When monoclinic Y2Sc3N5 [C2/m, no. 12] is calculated with GGA-PBEsol, the volume per atom is 12.5 Å^3/atom. We ran GGA-PBE on monoclinic Pt3NiSi4 [Pm, no. 6] (ε_biax = -2% in the (001) plane) and found that its D(E) averaged from about 0.2 eV below to about 0.2 eV above EF is 0.302 states/eV per atom, its strain energy is 10.34 meV per atom and its half-trace of the in-plane stress tensor (compression negative) is -5.695 GPa. We ran SevenNet-0 (machine-learned potential) on monoclinic CoAu2Cu [C2/m, no. 12] and found that its volume per atom is 15.2 Å^3/atom. When hexagonal AlNbC2 [P-6, no. 174] is calculated with r²SCAN, the density ρ is 5.139 g/cm³, the average nearest-neighbor distance is 2.075 Å, the lattice parameter a is 5.232 Å, the lattice constant c is 5.883 Å and the d_avg (Al site to first-shell neighbours) is 2.146 Å. We ran SevenNet-l3i5 (machine-learned potential) on tetragonal MgZn2O3 [I-4m2, no. 119] (ε_biax = +2.4% in the (001) plane) and found that its volume per atom is 12.4 Å^3/atom. When monoclinic Si4C [Cm, no. 8] (ε_biax = -0.5% in the (0001) plane) is calculated with GGA-PBEsol, the D(E) averaged from about 0.2 eV below to about 0.2 eV above EF is 0.157 states/eV per atom, the strain energy is 0.401 meV per atom and the half-trace of the in-plane stress tensor (compression negative) is -0.692 GPa. When orthorhombic PtAl4 [Ccce, no. 68] is calculated with MACE-MPA-0 (machine-learned potential), the ΔEf is -0.39 eV/atom. When rhombohedral Ga2NP [R3m, no. 160] (-1.6% [0001] uniaxial strain) is calculated with GGA-PBEsol, the D(E) averaged from about 0.2 eV below to about 0.2 eV above EF is 0.070 states/eV per atom, the strain energy is 2.818 meV per atom and the uniaxial stress σ (positive in tension) is -3.632 GPa. When tetragonal CdZnS2 [P-4m2, no. 115] is calculated with r²SCAN, the volume per atom is 22.3 Å^3/atom. When trigonal CdHgSTe [P3m1, no. 156] (ε_biax = -0.8% in the (0001) plane) is calculated with PET-OMat-S+D3(BJ) (machine-learned potential), the strain energy is 0.954 meV per atom and the half-trace of the in-plane stress tensor (compression negative) is -0.625 GPa. Measurements on unstrained SrTiO3 (Pm-3m) find a volume of 11.91 Å³/atom (diffraction). When cubic SrTiO3 [Pm-3m] (+1% uniaxial strain along [111]) is calculated with GGA-PBEsol, the volume per atom is 11.9 Å^3/atom. We ran GGA-PBE on trigonal CdZnSSe [P3m1, no. 156] (ε_biax = +1.2% in the (0001) plane) and found that its volume per atom is 25.2 Å^3/atom. When tetragonal Pb2SnTiO6 [P4mm, no. 99] (ε_biax = -3% in the (001) plane) is calculated with GGA-PBEsol, the strain energy is 12.60 meV per atom and the half-trace of the in-plane stress tensor (compression negative) is -2.786 GPa. In the lab, Ta2O5 (rhombic) shows a density of 8.2 g/cm³. When tetragonal Ta2O5 [I4/mmm, no. 139] is calculated with LDA, the lattice parameter a is 5.215 Å, the lattice constant c is 9.540 Å, the density ρ is 5.656 g/cm³ and the average nearest-neighbor distance is 1.897 Å. When tetragonal Pb2ZrTiO6 [P4/mmm, no. 123] is calculated with PBEsol+U, the reciprocal of the direction-averaged inverse hole effective mass is 0.437 m0. When rhombohedral GaAlS3 [R-3, no. 148] is calculated with PBE+D3(BJ), the theoretical Eg is 1.38 eV. When PdPt2Te3 [Cmc21] (-1% biaxial strain in the (001) plane) is calculated with GGA-PBE, the distance from palladium to the furthest atom in its first coordination sphere is 2.884 Å and the strain perpendicular to the (001) plane is 1.101 %. We ran PET-OMAD-S (machine-learned potential) on orthorhombic GeTeSe4 [Cmmm, no. 65] (1.5 GPa) (remark: doubtful: it relaxed to a cell whose proportions differ from the given one's by over 8%) and found that its volume per atom is 25.5 Å^3/atom. We ran GGA-PBEsol on tetragonal Ba2ZrSnO6 [P4/mmm, no. 123] (+1% [100] uniaxial strain) and found that its electron band mass is 0.31 m0. Experimentally, ZnSe (F-43m) has a band gap of 2.58 eV (298 K). We ran HSE06@PBE on ZnSe and found that its theoretical minimum direct band gap is 2.369 eV. As measured, Si3N4 (amorphous) has an electron mass of 0.5 m_e (film, approximate value). When α-Si3N4 [P31c] (+1.5% biaxial strain in the (0001) plane) is calculated with GGA-PBE, the electron band mass is 0.74 m0. When monoclinic WReSe4 [Cm, no. 8] (ε_biax = +1.6% in the (100) plane) is calculated with PBE+D3(BJ), the volume per atom is 20.1 Å^3/atom. When trigonal Zn2SSe [P3m1, no. 156] is calculated with TASK, the theoretical minimum direct band gap is 2.994 eV. When hexagonal AuCd [P-6m2, no. 187] is calculated with revPBE (remark: doubtful), the average Fermi velocity is 12.18 10⁵ m/s.